How well do first-principles methods describe NaB15 (Imma)?

Volume
- calculated, r2SCANh: 7.86 Å³/atom
- calculated, GGA-PBEsol: 7.8 Å³/atom
- calculated, GGA-PBE: 7.91 Å³/atom
- calculated, HSE: 7.82 Å³/atom
- calculated, PBE0: 7.82 Å³/atom
- calculated, B3LYP: 7.94 Å³/atom
- calculated, BEEF-vdW: 7.94 Å³/atom
- calculated, HSEsol: 7.75 Å³/atom
- calculated, rev-vdW-DF2: 7.88 Å³/atom
- calculated, DFT-LDA: 7.6 Å³/atom
- calculated, MS2: 7.82 Å³/atom
- calculated, r²SCAN: 7.89 Å³/atom
- calculated, rVV10: 7.94 Å³/atom
- calculated, r2SCAN+D3: 7.8 Å³/atom
- measured: 7.92 Å³/atom (diffraction)